We ran HSE06 on In₄Al₁₉GeAs₄Sb₂₀ (space group P3m1, trigonal) and found that its calculated max. energy gap near EF is 0.352 eV and its calculated energy separation between the highest filled and lowest empty states is 0.000 eV.

When HfO2 (phase not stated) is measured, the band gap is 5.68 eV (approximate value). When cotunnite hafnium oxide is calculated with HSE06, the calculated max. energy gap near EF is 4.857 eV and the calculated energy separation between the highest filled and lowest empty states is 4.857 eV.

When a neutral Rb vacancy (site 2 of 2) in RbMgCl3 (space group P63/mmc) (40-atom cell) is calculated with DD-r2SCANH, the calculated max. energy gap near EF is 6.902 eV, the net spin magnetization integrated over the cell is 1 μB and the maximum spin magnetic moment on a single atom is 0.274 μB.

We ran revTPSS on Mg₂SnSiN₄ (space group P2₁, monoclinic) and found that its calculated max. energy gap near EF is 2.352 eV and its calculated energy separation between the highest filled and lowest empty states is 2.352 eV.

We ran vdW-DF-C09 on a N atom occupying an O lattice site (N_O) (5-fold site) in Na₂BaMgP₂O₈ (space group P3̄, trigonal) (1 in 24) and found that its calculated max. energy gap near EF is 4.011 eV and its calculated energy separation between the highest filled and lowest empty states is 0.000 eV.

When neutral H at an interstitial site (Hᵢ) in AcHgO₆I (space group P312, trigonal) (27-atom cell) is calculated with B1WC, the calculated max. energy gap near EF is 1.495 eV, the calculated energy separation between the highest filled and lowest empty states is 1.187 eV, the net spin magnetization integrated over the cell is 1 μB and the maximum spin magnetic moment on a single atom is 0.172 μB.

Measurements on undoped CdSnO3 (ilmenite, R-3) find a band gap of 3.07 eV. When Si substituting for O in ilmenite CdSnO3 (space group R-3) (1 in 24) is calculated with DD-RSH-CAM, the calculated max. energy gap near EF is 2.063 eV and the calculated energy separation between the highest filled and lowest empty states is 1.714 eV.

When a Hf atom occupying a Ta lattice site (Hf_Ta) in LiTaCoGa (space group F4̄3m, cubic) (1 in 8) is calculated with HSE06, the calculated max. energy gap near EF is 1.515 eV and the calculated energy separation between the highest filled and lowest empty states is 0.000 eV.

Experimentally, undoped GaTaO4 (P2/c) has a band gap of 4.61 eV (powder, diffuse reflectance). When Gd substituting for Ta in wolframite-type GaTaO4 (space group P2/c) (1 in 4) is calculated with HSE06 (remark: doubtful: the cell isn't fully relaxed), the calculated max. energy gap near EF is 3.228 eV, the calculated energy separation between the highest filled and lowest empty states is 1.523 eV, the net spin magnetization integrated over the cell is 5 μB and the maximum spin magnetic moment on a single atom is 6.901 μB.

When the neutral Ag vacancy (V_Ag) in K₃Ag₃Sb₂ (space group R3̄m, rhombohedral) (32-atom cell) is calculated with HSE06 (remark: doubtful: a hybrid seldom loses a moment, so this one has probably kept a false state from its start), the calculated max. energy gap near EF is 1.089 eV, the calculated energy separation between the highest filled and lowest empty states is 0.000 eV, the net spin magnetization integrated over the cell is 0.000 μB and the maximum spin magnetic moment on a single atom is 0.000 μB.

When PbCd₅S₃Se₃ (space group Cm, monoclinic) is calculated with BEEF-vdW, the calculated max. energy gap near EF is 0.924 eV and the calculated energy separation between the highest filled and lowest empty states is 0.924 eV.

We ran HSE06 on Zn substituting for Cd in MgCd2O3 (space group Cmc21) (1 in 12) and found that its calculated max. energy gap near EF is 2.322 eV and its calculated energy separation between the highest filled and lowest empty states is 2.322 eV.